DFT results

According to r2SCAN, LaNi$_{2}$AsN (Cmcm, orthorhombic) has a calculated energy band gap of 0.00 eV. As measured, LaNi2AsN (Cmcm) has a band gap of 0 eV (metallic, no gap).
According to HSE06, Ba$_{6}$CaHf(BO$_{3}$)$_{6}$ (R$\bar{3}$, rhombohedral) has a calculated E$_{g}$^dir of 6.42 eV.
According to r2SCAN, TiMoN2 (P4/mmm) has a highest magnetic moment on any atom of 0.66 μB, a saturation magnetization of 0.00 T, a modulus of the electron spin polarization P(E$_{F}$) of 0.00 % and a ferromagnetic stabilization energy relative to the lowest competing magnetic order of -27 meV per magnetic atom.
At the r2SCAN level, the Ca$_{2}$Pt$_{7}$ZnP$_{3}$ (118) surface (I$\bar{4}$m2, tetragonal) shows a γ$_{surf}$ of 1.30 J/m^2.
According to r2SCAN, YCu$_{6}$O$_{8}$I (Fm$\bar{3}$m, cubic) (remark: the magnetic order is undecided) has a highest magnetic moment on any atom of 0.45 μB, a saturation magnetization of 0.24 T, a modulus of the electron spin polarization P(E$_{F}$) of 97 % and a ferromagnetic stabilization energy relative to the lowest competing magnetic order of 4 meV per magnetic atom.
At the r2SCAN level, Fe$_{3}$CoNi$_{6}$ (P2$_{1}$/m, monoclinic) shows a ΔE$_{f}$ of -0.08 eV/atom.
At the r2SCAN level, ordered CuTe$_{0.75}$Se$_{0.25}$ (Pmm2, orthorhombic) shows a ΔE$_{f}$ of -0.10 eV/atom.
At the r2SCAN level, FeIn$_{8}$V$_{7}$O$_{32}$ (Fmm2, orthorhombic) shows a density of 4.72 g/cm3, an E$_{compound}$ − E$_{competing}$ phases of 27 meV per atom and an energy of cohesion of 5.23 eV/atom.